Ti2Cu3Al [P63/mmc] by r²SCAN -> volume per atom 13.9 Å³/atom
Zr3O9S [P-3, no. 147] by r2SCAN+rVV10 -> volume per atom 13.5 Å³/atom; vs measured: volume = 13.59 Å³/atom (diffraction)
NH4H2PO2 [Cmme, no. 67] by GGA-PBE -> volume per atom 9.9 Å³/atom; vs measured: volume = 8.51 Å³/atom (diffraction)
Cs2TeO4 [Pnma, no. 62] by HSEsol -> volume per atom 23.3 Å³/atom